CeB$_2$C (R$\bar{3}$m)
functional: r2SCAN meta-GGA
density: 6.06 g/cm³
energy above competing phases: -29 meV/atom
cohesive energy: 6.59 eV/atom
states at Fermi level: 0.54 per eV per atom

VHf$_4$O$_8$ (C2/m)
functional: r2SCAN+U+rVV10
remark: the magnetic order is undecided
net magnetic moment: 0.19 μB per atom

cristobalite-like boron phosphate
functional: r2SCAN meta-GGA
volume: 10.5 Å³ per atom
expt.: volume 10.38 Å³/atom (diffraction)

Nb$_2$ScO$_6$ (P2$_1$/c)
functional: the study of doping limits (r2SCAN, against HSE06's band edges)
p-type doping limit above the valence-band top: 1.09 eV

W$_7$NbZn$_{16}$O$_{32}$ (C2)
functional: r2SCAN+U
density: 6.54 g/cm³
energy above competing phases: 145 meV/atom
states at Fermi level: 0.15 per eV per atom

Ga$_2$BaSiSe$_6$ (P1), neutral vacancy on the Se sublattice
functional: r2SCAN meta-GGA
change of the net moment by a vacancy: 0.00 μB

Ti2Ni3Si (P63/mmc), (20-23) surface, no spin
functional: DFT (PBEsol)
surface energy: 2.53 J/m²

AlTiAu$_2$ (Fm$\bar{3}$m)
functional: r2SCAN meta-GGA
bulk modulus: 156 GPa

Pd$_5$KSb$_3$ (Cmcm)
functional: r2SCAN meta-GGA
volume: 21.4 Å³ per atom

VSc$_{16}$Pt$_{15}$O$_{56}$ (R$\bar{3}$m)
functional: r2SCAN meta-GGA
remark: the magnetic order is undecided
net magnetic moment: 0.01 μB per atom

LaCsP$_2$S$_6$ (P2$_1$/c)
functional: PBEsol ΔSCF
Stokes shift of Ce³⁺: 0.62 eV

GaZrRh$_2$ (I4/mmm)
functional: r2SCAN meta-GGA
net magnetic moment: 0.00 μB per atom

PrCuGe2 (Cmcm), (131) surface
functional: r2SCAN meta-GGA
work function: 3.94 eV

12R-Mn$_3$CeBa$_4$O$_{12}$, (01$\bar{1}$2) facet
functional: the study of adsorption in HSE06 (starting from r2SCAN's structures)
adsorption energy of H by HSE06: -1.53 eV

ZrMgN$_2$ (I4$_1$/amd), (001) facet
functional: r2SCAN meta-GGA
semilocal electron affinity: 3.36 eV
semilocal ionisation energy: 4.37 eV

ZnMg$_2$As$_2$ (Ibca), (101) facet
functional: r2SCAN+rVV10
surface energy: 0.77 J/m²